DFT results

1. rock-salt ZnPo: r²SCAN+SOC density of states within about 0.2 eV of the Fermi level 0.482 states/eV per atom, mean Fermi velocity 7.125 10⁵ m/s, energy relative to the zinc blende structure 204.8 meV/atom
2. IrTl2BiO8 (iridium thallium bismuth oxide) in Cmmm, no. 65: r2SCAN density of states within about 0.4 eV of the Fermi level 0.138 states/eV per atom, spin polarisation near the Fermi level 31.89 %, largest spin moment on one atom 1.097 μB
3. Pb5HgSe6 (lead mercury selenide) in C2/m, no. 12: SCAN calculated smallest direct gap 1.006 eV
4. Cs6RbKHg4P4 in Cm, no. 8: r2SCAN electron effective mass 0.99 m_e
5. CSe in Pnma, no. 62, pressurized to 0.5 GPa: HLE17 median energy of the optical transitions 5.048 eV
6. zinc-blende SiGe: r2SCAN electron effective mass 0.27 m_e
7. BaCaCuZn4Ge3 in P-4m2, no. 115, +3% (001) biaxial strain: HSEsol calculated band gap 0.0 eV
8. InAl3P2Sb2 in Cmm2: r2SCAN volume 26 Å³/atom
9. Mn3Cu3Se8 (manganese copper selenide) in R-3m, no. 166, parallel (FM) spin order: HSE06 calculated band gap 0.0 eV
10. Cs2NaZnF6 (cesium sodium zinc fluoride) in Fm-3m, no. 225, +1% (111) biaxial strain: HSE06 volume 17 Å³/atom
11. CBrN in R3m, no. 160: r²SCAN+D3(BJ) (remark: doubtful) electron effective mass 1.18 m_e
12. VF3 (vanadium fluoride) in Pm-3m, no. 221, spiral magnetic structure, 90° turn angle: LDA magnetic moment 0.0 μB/atom
13. Ba3SrNb2O9 in P-3m1, +2.4% uniaxial strain along [11-20]: r²SCAN+rVV10 (remark: doubtful: the result may have an error that comes from the set-up or the analysis) electron effective mass 0.85 m_e
14. PbBi2S4 (lead bismuth sulfide) in Cmcm, no. 63: HSE06 calculated band gap 1.5 eV
15. ZnHgGe2P3As in P1, no. 1: r2SCAN formation energy -0.1 eV/atom
16. MgSn5S6 in C2/m: MACE-MPA-0 (machine-learned potential) volume 24 Å³/atom
17. HgAl4As4Se in R3m, no. 160: SCAN hole mass (harmonic mean over directions) 0.322 m_e
18. MgCdS2 in P-4m2: r2SCAN bulk modulus 60 GPa
19. CuV2O6 (copper vanadium oxide) in P-1, no. 2, -1% uniaxial deformation along [001]: MACE-MPA-0+D3(BJ) (machine-learned potential) energy relative to the unstrained cell 0.229 meV/atom, uniaxial stress, positive in tension -0.593 GPa
20. intermetallic MgHfRh4Zn2 in P4/mmm, no. 123: LDA (remark: doubtful: it includes the strain energy of another functional's geometry) formation energy -0.7 eV/atom
21. Cu2CdGeSe4 in Fmm2: r2SCAN volume 23 Å³/atom
22. Ag2Se in P-3m1: r2SCAN volume 21 Å³/atom [lab value: Ag2Se (P212121): volume 19.80 Å³/atom (diffraction)]
23. VMo2O8 (vanadium molybdenum oxide) in C2/m, no. 12, at the lattice parameters of TaMo2O8: v2-sregTM magnetic moment 0.1 μB/atom
24. MnAlGe (manganese aluminum germanide) in I4mm, no. 107: PBEsol+DMFT calculated band gap 0.2 eV [lab value: MnAlGe (P4/nmm): band gap 0 eV (metallic, no gap)]
25. Mg2Mn2S3Se in Cm, no. 8, +3% uniaxial deformation along [001]: r2SCAN hole mass (harmonic mean over directions) 0.983 m_e, largest spin moment on one atom 4.362 μB, energy relative to the unstrained cell 4.219 meV/atom, uniaxial stress, positive in tension 2.016 GPa
26. BaCa3O4 (barium calcium oxide) in Cmmm, no. 65, pressurized to 3 GPa: HSE06 lattice constant a 7.048 Å, lattice constant b 9.931 Å, lattice constant c 3.493 Å, density 4.369 g/cm³, mean distance to the nearest neighbour 2.431 Å, shortest distance from O to its first shell of neighbours 2.376 Å
27. LaNiO3 (lanthanum nickel oxide) in R-3c, no. 167: HSE06 calculated band gap 0.0 eV [lab value: band gap 0 eV (a metal, no gap)]
28. MnCo3Pt2Ni2 in P-4m2, at 8 GPa: HSE06 calculated band gap 0.0 eV
29. ZnAt2 in P63mc, no. 186: r²SCAN+rVV10 hole mass (harmonic mean over directions) 0.480 m_e
30. BaBi2In2O7 (barium bismuth indium oxide) in R32, no. 155: HSE06 calculated smallest direct gap 4.364 eV
31. BaAg2SiSe2Te2 in Fmm2, no. 42, +2% uniaxial deformation along [001]: PBEsol+D3 calculated smallest direct gap 0.686 eV
32. Ti6SiGe5 in C2, no. 5: r2SCAN mean distance from the Ti site to its 7 nearest neighbours 2.675 Å